Q: What does r²SCAN give for Y2CuSi3 (No. 25)?
A: The shear modulus is 71 GPa and the Young's modulus is 174 GPa.

Q: What does r2SCAN+U give for MnReF6 (No. 148)?
A: The density is 5.31 g/cm³ and the energy above competing phases is -51 meV/atom.

Task: estimate the r²SCAN result for KYPdSn (F-43m).
Answer: density 6.46 g/cm³, energy above competing phases 424 meV/atom and cohesive energy 3.40 eV/atom

Q: What does r²SCAN give for Lu3CuAu2In3 (No. 189)?
A: The density is 11.66 g/cm³, the energy above competing phases is -34 meV/atom, the cohesive energy is 4.15 eV/atom and the states at Fermi level is 0.26 per eV per atom.

Task: estimate the r²SCAN result for Ba8Ni (No. 187).
Answer: volume 59 Å³ per atom

In the lab, KBiP2S6 (P21) shows a band gap of 2.3 eV (powder, 295 K, UV-vis diffuse reflectance).
Task: estimate the HSE06 result for KBiP2S6 (Pc).
Answer: calculated band gap 2.2 eV

Q: What does r²SCAN give for Ni2BO4 (No. 227)?
A: The bulk modulus is 261 GPa.

Q: What does r2SCAN+rVV10 give for NaMgP (No. 189)?
A: The density is 2.21 g/cm³, the energy above competing phases is 106 meV/atom and the cohesive energy is 2.82 eV/atom.

Task: estimate the r²SCAN result for GdPtAs (No. 187).
Answer: density 11.41 g/cm³, energy above competing phases 10 meV/atom, cohesive energy 5.54 eV/atom and states at Fermi level 0.28 per eV per atom

Q: What does r2SCAN+rVV10 give for Cs3TaS4 (Pnma)?
A: The energy of formation is -1.6 eV per atom.

Q: What does r2SCAN+U give for CoMnFe2O6 (No. 146)?
A: The energy of formation is -1.6 eV per atom.

Task: estimate the r²SCAN result for BeSnGeO4 (No. 8).
Answer: volume 13 Å³ per atom

Task: estimate the r²SCAN result for ScOsGe (No. 189).
Answer: net moment 0.0 μB per atom

Task: estimate the PBE result for Sc2NiB6 (P2/m).
Answer: density 4.26 g/cm³, energy above competing phases 15 meV/atom, cohesive energy 6.26 eV/atom and states at Fermi level 0.25 per eV per atom

Task: estimate the r2SCAN+rVV10 result for Rb3AuTe (No. 63).
Answer: volume 43 Å³ per atom

Task: estimate the HSE06 result for NaCuTe (No. 194).
Answer: calculated band gap 1.7 eV

Q: What does PBEsol against the same mixture give for SmMnB2 (No. 62) (compare: mixture)?
A: The energy in PBEsol above the mixture of its competing phases is 115 meV per atom.

Q: What does HSEsol give for beta-CsBiS2 (P21/c)?
A: The net moment is 0.0 μB per atom.

Task: estimate the r²SCAN result for LaAu3 (No. 63).
Answer: volume 22 Å³ per atom

Q: What does r2SCAN+rVV10 give for CsPd4Sb2 (No. 65)?
A: The energy of formation is -0.4 eV per atom.

Task: estimate the r²SCAN result for V5Si3N (P63/mcm).
Answer: energy of formation -0.8 eV per atom

Q: What does r2SCAN+D4 give for AuGaCl5 (No. 5)?
A: The density is 3.65 g/cm³ and the energy above competing phases is 23 meV/atom.

Task: estimate the PBE result for LaVO4 (P6222).
Answer: density 3.87 g/cm³ and cohesive energy 6.69 eV/atom

Task: estimate the r²SCAN result for LiOsMoO6 (P1).
Answer: energy of formation -1.6 eV per atom

Q: What does HSE06 give for BrF2 (No. 1)?
A: The calculated least direct gap is 4.15 eV.

Task: estimate the r2SCAN+U result for LaCrTeO6 (P-31c).
Answer: net moment 0.0 μB per atom

Task: estimate the HSE06 result for LiMnFeO3 (No. 20).
Answer: calculated band gap 2.9 eV

Q: What does r2SCAN+rVV10 give for LaMoBO6 (No. 4)?
A: The energy of formation is -2.9 eV per atom.

Q: What does PBE give for LiPtAl2O4 (No. 164)?
A: The energy of formation is -2.3 eV per atom.

Q: What does r2SCAN+U give for RaThTi2O6 (No. 4)?
A: The largest atomic moment is 0.68 μB, the magnetisation is 0.18 T and the lead of parallel spins over the best other order is 1 meV per magnetic atom.

Measurements on BaMnF4 (Cmc21) find a Curie-Weiss temperature of -40 K.
Task: estimate the r2SCAN+U fit to orders result for BaMnF4 (No. 36).
Answer: magnon bandwidth by the fit to orders 6 meV, Curie-Weiss temperature by the fit to orders -60 K, magnon speed by the fit to orders 3.1 km/s and mean-field Néel temperature by the fit to orders 59 K

Q: What does r2SCAN+U give for Ca2NiSbO6 (No. 2)?
A: The calculated least direct gap is 0.68 eV.